- Pd2Al in Cmc21: PET-MAD-S 1.6 (machine-learned potential) (remark: without LO-TO splitting) highest zone-center phonon 330 cm-1
- GaNiO3 in P63/mmc, -0.5% isotropic strain within the (11-20) plane: SevenNet-0 (machine-learned potential) volume 10.4 Å³/atom
- I2K in C2/m: BLYP volume 59.6 Å³/atom
- CdZn4SeTe4 in R3m: r²SCANh computed band gap 1.36 eV
- CaMg2Se3 in P-3m1: AK13 electron effective mass 0.58 m_e
- AuIn3Ta4 in P4/mmm: GGA-PBEsol lowest optical phonon at the zone centre (negative if imaginary) 40.92 cm⁻¹
- AlGa3O4F4 in P-6m2: r²SCAN static dielectric constant 10.0
- ordered W0.5Mo0.5Se2 in Cm, P = 4 GPa: HSE06+D3 computed band gap 1.19 eV [measured: W0.5Mo0.5Se2 (monolayer, P63/mmc): optical gap = 1.65 eV (monolayer, 12 K, photoluminescence)]